formula  symmetry  case  experimental value  theory  atomic volume [Å3/atom]
HfTiV2Si4  Pmmm  -  -  r2SCAN meta-GGA  14.3
PbPt6Cr  No. 123  -  -  DFT (PBEsol)  15.6
MgCu5Sn  P4/mmm  -  -  r2SCAN meta-GGA  14.7
Bi3S3Te2  No. 139  -  -  r2SCAN+D3(BJ)  26.8
LaMoN3  P21/m  +2% biaxial strain in the (001) plane  -  r2SCAN meta-GGA  17.1
SnIn3Ag2  No. 12  -  -  rSCAN  22.8
LaHgPb  P63mc  -  -  HSE06 hybrid DFT  29.0
ScTe  No. 194  biaxially strained by +1% in the (0001) plane  unstrained ScTe (P63/mmc): volume = 24.71 Å³/atom (293 K, diffraction)  MACE-MPA-0 (machine-learned potential)  25.7
Pb4SSe2Te  No. 74  ordering with Imma symmetry, 62% of pairs unlike  -  r2SCAN meta-GGA  30.3
GaCdAgTe3  No. 8  ordering with Cm symmetry, 57% of pairs unlike  -  HSE06 hybrid DFT  32.4
SnPTe3  No. 6  ordering with Pm symmetry, 67% of pairs unlike  -  DFT (PBEsol)  29.4
Ni3Co  No. 139  -  -  SevenNet-l3i5 (machine-learned potential)  10.8
MgNi2AgSc4  No. 166  -  -  HSE06 hybrid DFT  18.4
Mn4Ti6ZrHf  No. 139  under 20 GPa  -  HSE06 hybrid DFT  13.7
HfNb3O8  No. 47  +2% [100] uniaxial strain  -  DFT (PBEsol)  11.9
CrBaS2  No. 129  all spins aligned parallel  -  WC  23.3
Ti2Al2O7  No. 12  -  -  SCAN+rVV10  11.3
MoRu  Pm-3m  -  -  PET-OMat-S (machine-learned potential)  15.1
Ni7Ta  No. 187  -  -  r2SCAN meta-GGA  11.2
In2MoTi3  No. 65  -  -  r2SCAN+SOC  17.8
Bi2AcLi2Hg  No. 164  -  -  r2SCAN meta-GGA  27.3
AlInPSb  No. 156  -  -  AM05  27.4
AgF2H  No. 166  under 8 GPa  -  WC  10.3
CdLi4N2  No. 12  biaxially strained by +1.2% in the (0001) plane  -  DFT-LDA  10.8
Al3In4N2As5  No. 160  -  -  r2SCAN meta-GGA  22.1
PbRuLa3  No. 221  -  -  SCAN  32.1
CdTa2  No. 139  -  -  DFT (PBEsol)  18.4
HfTiS3Se  Cm  -  -  PET-MAD-S 1.6+D3(BJ) (machine-learned potential)  21.3
HfN  No. 194  -  HfN (Fm-3m): volume = 11.53 Å³/atom (diffraction)  MS-PBEl  11.5
ScBi2Sb  Cmc21  -  -  DFT (PBEsol)  26.4
PtNi2Ga  I-4m2  -  -  DFT (PBEsol)  12.3
urea (CH4N2O)  P-421m  at 6 GPa  CH4N2O (P-421m) at ambient pressure: volume = 9.09 Å³/atom (60 K, diffraction)  DFT-LDA  6.9